GGA-PBE run on AgCa (#63), (001) in-plane biaxial strain of +0.5% finished: density of electronic states g(E) within roughly 0.2 eV on either side of the Fermi level = 0.596 states/eV per atom, avg. Fermi velocity vF = 5.548 10⁵ m/s, energy relative to the unstrained structure = 0.130 meV/atom, mean in-plane stress σ∥ (positive = tensile) = 0.256 GPa
r²SCAN run on indium monoselenide (InSe) (#194) finished: density of electronic states g(E) within roughly 0.2 eV on either side of the Fermi level = 0.351 states/eV per atom
RPBE run on NaInO (#123) finished: density of electronic states g(E) within roughly 0.2 eV on either side of the Fermi level = 0.214 states/eV per atom, GH = 29.71 GPa, polycrystalline Young's modulus (Hill) = 71.13 GPa, single-crystal elastic constant C11 = 59.19 GPa, single-crystal elastic constant C12 = 14.17 GPa, single-crystal elastic constant C13 = 17.04 GPa
GGA-PBEsol run on cobalt aluminide (CoAl) (#166) finished: density of electronic states g(E) within roughly 0.2 eV on either side of the Fermi level = 0.897 states/eV per atom, avg. Fermi velocity vF = 3.481 10⁵ m/s, spin polarisation near the Fermi level = -26.22 %, largest local magnetic moment (spin contribution) = 0.632 Bohr magnetons
GGA-PBEsol run on ZnMg (#221), at a pressure of 5 GPa finished: density of electronic states g(E) within roughly 0.2 eV on either side of the Fermi level = 0.300 states/eV per atom, avg. Fermi velocity vF = 12.74 10⁵ m/s
GGA-PBEsol run on AgTiHf (#107), (100) in-plane biaxial strain of -1% finished: density of electronic states g(E) within roughly 0.2 eV on either side of the Fermi level = 0.488 states/eV per atom, avg. Fermi velocity vF = 4.084 10⁵ m/s, energy relative to the unstrained structure = 2.420 meV/atom, mean in-plane stress σ∥ (positive = tensile) = -2.075 GPa
r²SCAN run on Ge7C (#156), (0001) in-plane biaxial strain of +0.8% (remark: doubtful: the k-mesh, or the interpolation on it, may be too coarse) finished: density of electronic states g(E) within roughly 0.2 eV on either side of the Fermi level = 0.062 states/eV per atom
GGA-PBE run on NaSb (P63/mmc), started as wurtzite finished: density of electronic states g(E) within roughly 0.2 eV on either side of the Fermi level = 0.705 states/eV per atom
GGA-PBEsol run on WHfCSi (#160) finished: density of electronic states g(E) within roughly 0.2 eV on either side of the Fermi level = 0.400 states/eV per atom, avg. Fermi velocity vF = 3.897 10⁵ m/s
AM05 run on fcc aluminum finished: density of electronic states g(E) within roughly 0.2 eV on either side of the Fermi level = 0.389 states/eV per atom, avg. Fermi velocity vF = 14.81 10⁵ m/s, free-carrier plasma energy averaged over all directions = 12.38 eV, orientation-averaged ρλ product = 5.029 10⁻¹⁶ Ω m² [observed: plasma energy 15 eV, product of resistivity and mean free path 7.6 10⁻¹⁶ Ω m² (single crystal, by Fuchs' model, residual resistivity against thickness)]
r2SCAN+rVV10 run on SnIn3Au4 (#25) finished: density of electronic states g(E) within roughly 0.2 eV on either side of the Fermi level = 0.290 states/eV per atom
RPBE run on AuAg2Bi2 (Cmce), +2.4% biaxial strain in the (100) plane (remark: doubtful) finished: density of electronic states g(E) within roughly 0.2 eV on either side of the Fermi level = 0.422 states/eV per atom
DFT-LDA run on TaZrGe2 (#25), at a pressure of 2.5 GPa finished: density of electronic states g(E) within roughly 0.2 eV on either side of the Fermi level = 0.484 states/eV per atom
r²SCAN run on SnTaS4, ultrathin sheet, under an in-plane biaxial strain of +1% finished: density of electronic states g(E) within roughly 0.2 eV on either side of the Fermi level = 0.409 states/eV per atom
GGA-PBE run on NiCoTiSi6 (#107), uniaxial ε_[100] = +4.5%, ε⊥ = 0 (remark: doubtful: the k-mesh, or the interpolation on it, may be too coarse) finished: density of electronic states g(E) within roughly 0.2 eV on either side of the Fermi level = 0.363 states/eV per atom
r²SCAN run on gamma-TiAl (P4/mmm) finished: density of electronic states g(E) within roughly 0.2 eV on either side of the Fermi level = 0.796 states/eV per atom
r²SCAN run on GaInNAs (#156) finished: density of electronic states g(E) within roughly 0.2 eV on either side of the Fermi level = 0.117 states/eV per atom
r²SCAN run on CsCl-type NiAl finished: density of electronic states g(E) within roughly 0.2 eV on either side of the Fermi level = 0.404 states/eV per atom, avg. Fermi velocity vF = 7.485 10⁵ m/s
DFT-LDA run on HfSnSe2Te2 (P2/m) finished: density of electronic states g(E) within roughly 0.2 eV on either side of the Fermi level = 0.441 states/eV per atom
r²SCAN run on PtCdAs2 (#160), in the unit cell of MgPtAs2 finished: density of electronic states g(E) within roughly 0.2 eV on either side of the Fermi level = 0.509 states/eV per atom, avg. Fermi velocity vF = 6.166 10⁵ m/s
r²SCAN run on SnCuO2 (#99) finished: density of electronic states g(E) within roughly 0.2 eV on either side of the Fermi level = 0.281 states/eV per atom, avg. Fermi velocity vF = 4.548 10⁵ m/s
PW91 run on Nb2TaCO2 (#8), +1.5% strain applied along the [010] axis finished: density of electronic states g(E) within roughly 0.2 eV on either side of the Fermi level = 0.522 states/eV per atom
DFT-LDA run on L12 Zn3Nb finished: density of electronic states g(E) within roughly 0.2 eV on either side of the Fermi level = 0.341 states/eV per atom, avg. Fermi velocity vF = 5.545 10⁵ m/s
PW91 run on MoZrN2 (#156), in the unit cell of TiMoN2 finished: density of electronic states g(E) within roughly 0.2 eV on either side of the Fermi level = 0.476 states/eV per atom, avg. Fermi velocity vF = 2.519 10⁵ m/s
rev-vdW-DF2 run on Zr4CoAg (I422) finished: density of electronic states g(E) within roughly 0.2 eV on either side of the Fermi level = 1.293 states/eV per atom
RPBE run on YSc3BN5 (#160) finished: density of electronic states g(E) within roughly 0.2 eV on either side of the Fermi level = 0.013 states/eV per atom
RPBE run on Cu5ZnP2BiAs (#38) finished: density of electronic states g(E) within roughly 0.2 eV on either side of the Fermi level = 0.410 states/eV per atom
WC run on MgHf (#187) finished: density of electronic states g(E) within roughly 0.2 eV on either side of the Fermi level = 0.660 states/eV per atom, avg. Fermi velocity vF = 3.719 10⁵ m/s
revPBE run on Nb2TaCN2 (#71) finished: density of electronic states g(E) within roughly 0.2 eV on either side of the Fermi level = 0.427 states/eV per atom
GGA-PBEsol run on Ca3AlN3 (P4/mmm) finished: density of electronic states g(E) within roughly 0.2 eV on either side of the Fermi level = 0.332 states/eV per atom
GGA-PBEsol run on Ti2Te3S, ultrathin sheet, under an in-plane biaxial strain of +1.5% finished: density of electronic states g(E) within roughly 0.2 eV on either side of the Fermi level = 0.589 states/eV per atom, energy relative to the unstrained structure = 3.101 meV/atom, average in-plane stress (tensile positive) = 0.933 N/m
PBE+D3(BJ) run on 1T-tantalum disulfide (#164), uniaxial ε_[1-100] = +1%, ε⊥ = 0 finished: density of electronic states g(E) within roughly 0.2 eV on either side of the Fermi level = 0.482 states/eV per atom, avg. Fermi velocity vF = 5.446 10⁵ m/s, energy relative to the unstrained structure = 1.088 meV/atom, uniaxial stress (+ tensile, − compressive) = 1.749 GPa